Within GLLB-SC, ZrSiC2 in R3m (+0.75% [0001] uniaxial strain) is found to have a theoretical band-gap energy of 2.02 eV.
Within SevenNet-0 (machine-learned potential), HfRuN2 in P-6m2 is found to have an enthalpy of formation of -0.48 eV/atom.
Within PET-OMat-S (machine-learned potential), Ru2Co3Cu5 in P-6m2 is found to have a second-order elastic constant C44 of 62.52 GPa, a ν_H of 0.296, a longitudinal wave velocity of the polycrystalline aggregate of 5.272 km s⁻¹, a transverse acoustic velocity v_T in polycrystalline form of 2.837 km s⁻¹ and a Debye temperature from elastic constants of 411.7 K.
Within SCAN, a free-standing 2D crystal of MoSSe is found to have an IP of 5.82 eV.
Within GW (G0W0 from PBE), CuSbOSe in R3m (remark: doubtful: the k-points may have missed a band edge, or a crossing of bands) is found to have a theoretical band-gap energy of 0.73 eV.
Cr5Tl7O12 in C2/m was studied in PBE+U, where its unit cell dimension a equals 5.480 Å, its lattice constant b equals 9.318 Å, its length of lattice vector c equals 15.34 Å and its angle between the a and c axes of the conventional cell equals 96.90 deg.
AgNiAsCl in R3m was studied in PBE+rVV10L, where its density of electronic states g(E) within roughly 0.2 eV on either side of the Fermi level equals 0.714 states/eV per atom and its avg. Fermi velocity v_F equals 2.576 10⁵ m/s.
FeCoPd in P3m1 was studied in MACE-MPA-0 (machine-learned potential), where its Voigt–Reuss–Hill shear modulus equals 62.85 GPa, its isotropic Young's modulus in the Voigt–Reuss–Hill (VRH) scheme equals 166.1 GPa, its second-order elastic constant C11 equals 251.8 GPa, its second-order elastic constant C12 equals 105.9 GPa, its second-order elastic constant C13 equals 94.42 GPa and its second-order elastic constant C33 equals 305.1 GPa.
Within PET-OMAD-S (machine-learned potential), TiRuV4W2O20 in Pm (-1.2% uniaxial strain along [001]) is found to have an E_strain of 0.728 meV atom⁻¹ and a σ_uniaxial (tensile > 0) of -1.202 GPa.
Within LDA, WMoSSe3 in P3m1 ((0001)-plane biaxial strain: -2%) is found to have a theoretical band-gap energy of 0.71 eV.
Within HSE03, cubic perovskite lanthanum aluminate is found to have a theoretical band-gap energy of 4.56 eV. As measured, LaAlO3 (perovskite) has a band gap of 5.6 eV (d-state bandgap).
Within r2SCAN, B2 ruthenium aluminide ((001)-plane biaxial strain: -3%) is found to have a volume of 12.8 A^3/atom. Experimentally, unstrained RuAl (Pm-3m) has a volume of 13.39 Å³/atom (diffraction).